With DFT (PBEsol), we obtain for ZnTeO$_{4}$ (space group No. 13) (at 4 GPa) (remark: without LO-TO splitting) a highest phonon wavenumber at q = 0 (without LO–TO splitting) of 772 1/cm. With vdW-DF-cx, we obtain for PtAu$_{2}$Cu$_{4}$ (space group No. 139) a D(E) averaged from about 0.2 eV below to about 0.2 eV above E$_{F}$ of 0.316 states/eV per atom. With DFT (PBEsol), we obtain for ordered In$_{0.5}$Al$_{0.5}$Te (space group No. 140) an incompressibility of 28 GPa. Calculations on ZrPtIn$_{5}$ (space group No. 123) with DFT (r2SCAN) yield a ΔH$_{f}$ of -0.37 eV atom⁻¹. With DFT (r2SCAN), we obtain for C15 NbCo$_{2}$ (+1% biaxial strain in the (001) plane) an atomic volume of 12.5 Å³ per atom. Experiment gives unstrained NbCo2 (Fd-3m) a volume of 12.95 Å³/atom (diffraction). Calculations on ZnAl$_{2}$O$_{4}$ spinel with DFT (PBEsol) (remark: without LO-TO splitting) yield a highest phonon wavenumber at q = 0 (without LO–TO splitting) of 755 1/cm. Experiment gives it a highest zone-centre phonon of 758 cm⁻¹ (single crystal, Raman). With DFT (r2SCAN), we obtain for LaAu4Ag2 (space group I4/mmm) a D(E) averaged from about 0.2 eV below to about 0.2 eV above E$_{F}$ of 0.481 states/eV per atom. Calculations on Ba$_{3}$B$_{2}$Hf$_{3}$O$_{12}$ (space group No. 189) with DFT (r2SCAN) yield an average electron effective mass of 0.71 m_0. Calculations on orthorhombic GeS (space group No. 62) with QSGW yield a theoretical electronic band gap of 1.72 eV. When it is measured, the band gap is 1.6 eV. Calculations on Zr$_{4}$RhGa (space group No. 97) with DFT (PBEsol) yield a resistivity–mean free path product in the basal plane of 22.39 10⁻¹⁶ Ω m², a c-axis resistivity–mean free path product of 10.07 10⁻¹⁶ Ω m², a VRH Poisson's ratio of 0.373, an aggregate compressional wave velocity V$_{P}$ of 4.808 km/s, a polycrystalline transverse sound velocity of 2.165 km/s and a Debye temperature from elastic constants of 271.0 K. Calculations on Ru$_{4}$NiRh$_{3}$P$_{4}$ (space group No. 215) with HSEsol yield an incompressibility of 281 GPa. With DFT (PBEsol), we obtain for cinnabar-type HgSe a theoretical direct band gap of 0.669 eV. Experiment gives HgSe (F-43m) a band gap of 0.0 eV (zero-gap material). Calculations on B2 ScRu (space group Pm-3m) with vdW-DF3-opt2 yield an atomic volume of 16.1 Å³ per atom. In the lab, it shows a volume of 16.43 Å³/atom (diffraction). With hybrid DFT (HSE06), we obtain for FeTaO$_{4}$ (space group No. 119) a theoretical electronic band gap of 3.55 eV. Calculations on TaNb$_{2}$Bi$_{3}$ (space group No. 109) with MACE-MPA-0 (machine-learned potential) yield an atomic volume of 22.9 Å³ per atom. With AM05, we obtain for Sc2HgIn (space group Fm-3m) (remark: without LO-TO splitting) a highest phonon wavenumber at q = 0 (without LO–TO splitting) of 198 1/cm. Calculations on ordered In$_{0.2}$Al$_{0.8}$Sb$_{0.8}$As$_{0.2}$ (space group No. 160) with DFT (r2SCAN) yield a ΔH$_{f}$ of -0.29 eV atom⁻¹. With evGW@r2SCAN, we obtain for AlAsO$_{4}$ (space group No. 63) (on the lattice of AlPO4) a theoretical direct band gap of 7.386 eV. Calculations on ordered Sn$_{0.25}$Si$_{0.125}$Ge$_{0.625}$ (space group No. 8) (+2% biaxial strain in the (001) plane) with GFN1-xTB (tight binding) yield an atomic volume of 26.2 Å³ per atom. With DFT (r2SCAN), we obtain for Na$_{2}$CaGeCl$_{6}$ (space group No. 146) (-0.75% biaxial strain in the (0001) plane) a theoretical direct band gap of 4.470 eV. With TASK, we obtain for ordered In$_{0.25}$Al$_{0.75}$As$_{0.5}$Sb$_{0.25}$P$_{0.25}$ (space group No. 6) a theoretical direct band gap of 1.708 eV. Calculations on CsCu$_{2}$BiCl$_{6}$ (space group No. 148) (at 1.5 GPa) with DFT (r2SCAN) yield a ΔV/V$_{0}$ of -7.084 %. With hybrid DFT (HSE06), we obtain for VO (space group P4/nmm) (+2.25% shear strain between [100] and [001]) (remark: without LO-TO splitting) a highest phonon wavenumber at q = 0 (without LO–TO splitting) of 549 1/cm. With DFT (PBEsol), we obtain for CdBe$_{2}$STe$_{2}$ (space group No. 21) a wavenumber of the lowest-lying optical phonon at the Brillouin zone centre (negative if imaginary) of 26.36 1/cm.